Computed values

## Lu (space group P6_3/mmc)
WC results
average volume per atom: 27 Å3/atom
observed: volume 29.69 Å³/atom (diffraction)